| formula | space group | functional | remark | formation energy per atom [eV/atom] | observed |
|---|---|---|---|---|---|
| BaHOBr | P63mc | vdW-DF2 | - | -2.33 | - |
| NaAgHgSiSeTe3 | P1 | DFT-PBEsol | - | -0.25 | - |
| Rb3LuBr4Cl2 | P-1, #2 | MS1 | - | -2.08 | - |
| Ca2Cd3ZnO6 | C2, #5 | DFT-PBEsol | - | -1.63 | - |
| Mg2Sn2P3Sb | C2 | DFT-PBEsol | - | -0.23 | - |
| Hf2InGa | Amm2, #38 | r2SCAN+SOC | doubtful: it includes the strain energy of another functional's geometry | -0.33 | - |
| β-YAl3 | R-3m, #166 | rSCAN | doubtful: it includes the strain energy of another functional's geometry | -0.49 | YAl3 (P63/mmc): formation enthalpy -185.6 kJ/mol, or -0.4809 eV/atom (Calvet calorimetry) |
| Cs2SeF2Br4 | I4/mmm | DFT (r2SCAN) | - | -1.57 | - |